DFT results

## CsKBrI (P4mm), (100) in-plane biaxial strain of +1%
PET-OMAD-S (machine-learned potential) results
cell volume per atom: 46.7 Å³/atom

## Ge3Si (Pmn2_1)
DFT-PBEsol results
cell volume per atom: 22.1 Å³/atom

## Y3Sc2AlN6 (P2/m)
DFT-PBEsol results
cell volume per atom: 12.6 Å³/atom

## Ag6MnO4 (P6_3mc)
DFT-PBEsol results
cell volume per atom: 14.6 Å³/atom

## rhombohedral LaAlO3 (R-3c), +3% uniaxial strain along [0001]
DFT-PBEsol results
cell volume per atom: 11.0 Å³/atom
expt.: unstrained LaAlO3 (R-3c): volume 11.05 Å³/atom (diffraction)

## YFe3 (R-3m), -2.4% biaxial strain in the (0001) plane
SevenNet-l3i5 (machine-learned potential) results
cell volume per atom: 15.0 Å³/atom

## Ba3CoPtO6 (C2/c)
PBE+U results
cell volume per atom: 15.7 Å³/atom

## SnGe (Fm-3m)
PET-MAD-S 1.6 (machine-learned potential) results
cell volume per atom: 23.9 Å³/atom